Calculated properties

ordered Mg0.5Zn0.5F2 in I41/a; PET-OMat-S (machine-learned potential) (remark: without LO-TO splitting); highest phonon wavenumber at q = 0 (without LO–TO splitting) 485 1/cm
Hg2SO4 in P2/c, biaxial ε∥ = -2%, (001) plane; PET-OMat-S+D3(BJ) (machine-learned potential); mean atomic volume 17.2 A^3/atom; vs measured: unstrained Hg2SO4 (P2/c): volume = 16.59 Å³/atom (295 K, diffraction)